Ga<sub>8</sub>PAs<sub>4</sub>Sb<sub>3</sub> in Cm, No. 8 by r2SCAN-L => calculated gap between the highest occupied and lowest unoccupied levels 0.189 eV
NaLiMnI<sub>3</sub>Br in P1, No. 1 by vdW-DF-C09 => harmonic average of the effective mass of holes over crystal directions 1.333 m_e, maximum spin magnetic moment on a single atom 4.444 μB
LuScV<sub>2</sub>O<sub>8</sub> in I-4, No. 82 by PET-OMat-S (machine-learned potential) => polycrystalline shear modulus in the Voigt-Reuss-Hill approximation 48.46 GPa, Hill Young's modulus E<sub>H</sub> 131.4 GPa, highest zone-center phonon frequency of the computed cell 796.5 cm-1, enthalpy of mixing ΔH<sub>mix</sub> from the I41/a end members ScVO<sub>4</sub> and LuVO<sub>4</sub> 3.725 meV/atom, ν (Hill average) 0.355, polycrystalline longitudinal elastic wave velocity v<sub>l</sub> 6.236 km s⁻¹
Al<sub>4</sub>Si (110) in I4/m, No. 87, 13.2 Å film by hybrid DFT (HSE06) => WF 4.19 eV
Al8C3N4 in R-3m, Sb substituting for Al (next to 3 C), 1 in 24 by hybrid DFT (HSE06) => substitutional energy 3.92 eV
CsRb<sub>3</sub>Tl<sub>2</sub>Cl<sub>10</sub> in Pmm2, No. 25 by TASK => electron band mass 1.01 m_e
Sc<sub>2</sub>VAsO<sub>8</sub> in I-4m2, No. 119 by hybrid DFT (HSE06) => polycrystalline shear modulus in the Voigt-Reuss-Hill approximation 63.19 GPa, Hill Young's modulus E<sub>H</sub> 167.8 GPa, enthalpy of mixing ΔH<sub>mix</sub> from the I41/amd end members ScVO<sub>4</sub> and ScAsO<sub>4</sub> 1.085 meV/atom, ν (Hill average) 0.327, polycrystalline longitudinal elastic wave velocity v<sub>l</sub> 7.771 km s⁻¹, isotropic aggregate V<sub>S</sub> 3.937 km s⁻¹
SbSeCl in R-3m, sheet, 5 layers by r2SCAN+D3(BJ) => cleavage energy 0.26 J m-2
Mg<sub>2</sub>CdO<sub>3</sub> (010) in Cc, No. 9, 10.1 Å film by DFT (PBEsol) => valence band maximum below the vacuum level 5.56 eV
AcAt<sub>3</sub> (0001) in P6<sub>3</sub>/m, No. 176, 7.4 Å film by SCAN+rVV10 (remark: doubtful: it includes the strain energy of another functional's geometry) => surface energy 0.37 J m-2
Nb4AuSiC2 in P-6m2 by vdW-DF2 => D(E) averaged from about 0.4 eV below to about 0.4 eV above E<sub>F</sub> 0.520 states/eV per atom
Nb<sub>4</sub>InC<sub>2</sub>P in P-6m2, No. 187, As dopant on a P site, 1 in 4 by DFT (r2SCAN) => D(E) averaged from about 0.4 eV below to about 0.4 eV above E<sub>F</sub> 0.397 states/eV per atom
LaZn<sub>4</sub> in Cmcm, No. 63 by DFT (r2SCAN) => a-axis lattice constant 6.287 Å, unit-cell parameter b 10.20 Å, lattice parameter c 6.035 Å, theoretical density 6.874 g cm⁻³, average nearest-neighbor distance 2.657 Å, mean separation ⟨d⟩ between zinc and its 5 closest neighbors 2.567 Å; vs observed: a = 6.34, b = 10.312, c = 6.122 Å (296 K, diffraction, on the paper's own axes)
YPd2ZnGa2 in P-3m1, (11-20) surface, 8.5 Å film by hybrid DFT (HSE06) => calculated band gap 0.00 eV
LaRhP in I4<sub>1</sub>md, No. 109, C dopant on a P site, 1 in 10 by DFT (PBEsol) => substitutional energy 3.35 eV
LuTlS<sub>2</sub> in R-3m, No. 166, Cd dopant on a Tl site, 1 in 7 by DD-RSH-CAM (remark: doubtful: the moment doesn't fit the electron count, so bands are partly filled on this k-mesh) => calculated maximum bandgap in the neighbourhood of the Fermi energy 0.586 eV, calculated gap between the highest occupied and lowest unoccupied levels 0.000 eV, M<sub>tot</sub> per cell 0.750 μB, maximum spin magnetic moment on a single atom 0.245 μB